{"compound": "ZrTi2N3", "space_group": "Immm", "method": "RPBE", "density of states within about 0.2 eV of the Fermi level [states/eV per atom]": 0.427}
{"compound": "hexagonal YAlO3", "space_group": "P63/mmc", "system": "at 4 GPa", "method": "HSE06", "calculated smallest direct gap [eV]": 5.852}
{"compound": "InAl2As2Sb", "space_group": "Imm2", "system": "-2% uniaxial strain parallel to [001]", "method": "r2SCAN", "longest distance from In to its first shell of neighbours [Å]": 2.760, "mean transverse strain [%]": 0.679}
{"compound": "ZrSi7C8", "space_group": "P3m1", "method": "PBEsol", "hole mass (harmonic mean over directions) [m_e]": 0.906}
{"compound": "ordered SnSe0.75Te0.25", "space_group": "R-3m", "method": "PBEsol", "energy of formation [eV/atom]": -0.40}
{"compound": "W2MoGeSi5", "space_group": "Cm", "method": "r2SCAN", "density of states within about 0.2 eV of the Fermi level [states/eV per atom]": 0.082}
{"compound": "Fe6SnGe2Si3", "space_group": "P3m1", "system": "+3.6% uniaxial strain parallel to [0001]", "method": "PBE", "net moment [μB/atom]": 0.60}
{"compound": "ordered MgS0.875Se0.125", "space_group": "P3m1", "method": "vdW-DF2", "calculated band gap [eV]": 2.71}
{"compound": "MgCd2Zn3O6", "space_group": "R3", "method": "PBEsol", "remark": "doubtful: it includes the strain energy of another functional's geometry", "energy of formation [eV/atom]": -1.42}
{"compound": "Lu2Zn17", "space_group": "R-3m", "method": "SevenNet-0 (machine-learned potential)", "volume [Å³/atom]": 15.9, "observed": "volume = 15.85 Å³/atom (diffraction)"}
{"compound": "ordered CdSe0.4Te0.6", "space_group": "C2/m", "method": "r2SCAN", "remark": "doubtful", "density of states within about 0.2 eV of the Fermi level [states/eV per atom]": 0.215}
{"compound": "ordered ScIn0.5Ga0.5O3", "space_group": "P-6m2", "system": "at 1.5 gigapascals", "method": "PBEsol", "change in volume [%]": -0.817}
{"compound": "wurtzite ZnSe", "space_group": "P63mc", "system": "+3% biaxial strain parallel to (0001)", "method": "WC", "mean electron mass [m_e]": 0.07, "observed": "unstrained ZnSe (F-43m): electron mass = 0.14 m_e (298 K)"}
{"compound": "YNi2P2", "space_group": "I4/mmm", "method": "PET-OMat-S (machine-learned potential)", "lowest optical phonon at the zone centre (negative if imaginary) [cm⁻¹]": 131.3}
{"compound": "MgZnSi2O6", "space_group": "Cm", "system": "+2% uniaxial strain along [010]", "method": "optB88-vdW", "remark": "doubtful", "hole mass (harmonic mean over directions) [m_e]": 2.381}
{"compound": "Cs2Al2SO3", "space_group": "R-3m", "method": "GLLB-SC", "hole mass (harmonic mean over directions) [m_e]": 2.329}
{"compound": "Zr3SiO8", "space_group": "Pmm2", "method": "MACE-MPA-0 (machine-learned potential)", "volume [Å³/atom]": 11.3}
{"compound": "MnGeO3 ilmenite", "system": "+2% strain along [0001], no Poisson relaxation", "method": "rigid-ion Morse (force field)", "energy relative to the unstrained cell [meV/atom]": 3.313, "uniaxial stress, positive in tension [GPa]": 4.941}
{"compound": "ordered Ge0.625Si0.375", "space_group": "Cm", "system": "biaxially strained by -4.5% in the (001) plane, cell otherwise fixed", "method": "PET-OMAD-S (machine-learned potential)", "energy relative to the unstrained cell [meV/atom]": 54.48, "mean in-plane stress, positive in tension [GPa]": -9.945}
{"compound": "Sn4Ge2Se3Te3", "space_group": "P3m1", "method": "PET-OMat-S (machine-learned potential)", "bulk modulus [GPa]": 30}
{"compound": "HfNbSi2O8", "space_group": "I-4m2", "method": "MACE-MPA-0 (machine-learned potential)", "energy of formation [eV/atom]": -3.03}
{"compound": "AgInNF", "space_group": "R3m", "method": "PBE+D3(BJ)", "volume [Å³/atom]": 14.7}
{"compound": "CaMgS2", "space_group": "R-3m", "method": "PBEsol", "volume [Å³/atom]": 19.8}
{"compound": "spinel MnCr2S4", "method": "PET-OMat-S (machine-learned potential)", "remark": "not the ground state", "volume [Å³/atom]": 18.5, "observed": "volume = 18.45 Å³/atom (diffraction)"}
{"compound": "HfMo3N4", "space_group": "P2/m", "method": "r2SCAN", "shortest distance from Mo to its first shell of neighbours [Å]": 2.176, "longest distance from Mo to its first shell of neighbours [Å]": 2.214}
{"compound": "ordered Sr3Sn0.5Ge0.5O", "space_group": "Imm2", "method": "PBEsol", "energy of formation [eV/atom]": -1.53}
{"compound": "TiWO5", "space_group": "Amm2", "system": "-2.4% biaxial strain in the (001) plane", "method": "vdW-DF-C09", "volume [Å³/atom]": 12.6}
{"compound": "WNbSe2Te2", "space_group": "P3m1", "method": "vdW-DF2", "remark": "doubtful: it includes the strain energy of another functional's geometry", "energy of formation [eV/atom]": -0.25}
{"compound": "FeCo3", "space_group": "Pmm2", "system": "-1% biaxial strain parallel to (010)", "method": "EAM (force field)", "energy relative to the unstrained cell [meV/atom]": 2.237, "mean in-plane stress, positive in tension [GPa]": -3.524}
{"compound": "TiNbC2", "space_group": "P4/mmm", "method": "LDA (VWN)+SOC", "density of states within about 0.2 eV of the Fermi level [states/eV per atom]": 0.330, "mean Fermi velocity [10⁵ m/s]": 6.269}
{"compound": "Co2Ni3Si10", "space_group": "Immm", "system": "-2% biaxial strain in the (001) plane", "method": "PBEsol", "volume [Å³/atom]": 12.4}
{"compound": "LaIrSi3", "space_group": "I4mm", "system": "-3% biaxial strain parallel to (001)", "method": "PBEsol", "volume [Å³/atom]": 17.1, "observed": "unstrained LaIrSi3 (I4mm): volume = 18.04 Å³/atom (diffraction)"}